crystal & symmetry & system & theory & remark & result & experiment \\
\hline
MgSiP2 & Pna21 & - & GGA-PBEsol & - & theoretical minimum direct band gap 1.801 eV & MgSiP2 (chalcopyrite, I-42d): band gap 2.34 eV (UV-vis-NIR transmittance) \\
potassium zinc phosphide K₄ZnP₂ & R3̄m, #166 & +1.5% shear deformation between [0001] and [11̄00] & r²SCAN & - & average nearest-neighbor distance 2.825 Å; shortest Zn–X distance (X in the first shell) 2.194 Å; d_max from Zn to its first coordination shell 2.194 Å & - \\
rock salt vanadium monoxide & Fm3̄m, #225 & - & RPBE & not the ground state; doubtful & atomic volume 10.4 Å^3/atom & volume 8.57 Å³/atom (diffraction) \\
indium(I) iodide & - & 2D slab, uniaxial strain of +0.5% in the sheet plane, transverse to the shortest primitive vector & GGA-PBE & - & average nearest-neighbor distance 3.239 Å; height difference Δz between the highest and lowest atoms 3.439 Å; shortest In–X distance (X in the first shell) 3.239 Å; d_max from In to its first coordination shell 3.502 Å; resulting in-plane strain in the transverse direction -0.335 % & - \\
indium gallium aluminum phosphide In₄GaAl₂P₇ & R3m, #160 & - & SevenNet-0+D3(BJ) (machine-learned potential) & - & bulk modulus 72 GPa & - \\
rubidium trisulfide & Cmc2₁, #36 & - & GLLB-SC & doubtful & harmonic average of the effective mass of holes over crystal directions 4.619 m_0 & - \\
bismuth iron cobalt oxide BiFe₂CoO₆ & P2₁/c, #14 & - & PBE+U & - & theoretical band gap on the k-point mesh, which may exceed the true gap (0 if below 0.1 eV) 0.70 eV & - \\
BiCuBr₂I₂ & P2/m, #10 & - & PET-OMAD-S+D3(BJ) (machine-learned potential) & without LO-TO splitting & highest phonon wavenumber at q = 0 (without LO–TO splitting) 174 cm^-1 & - \\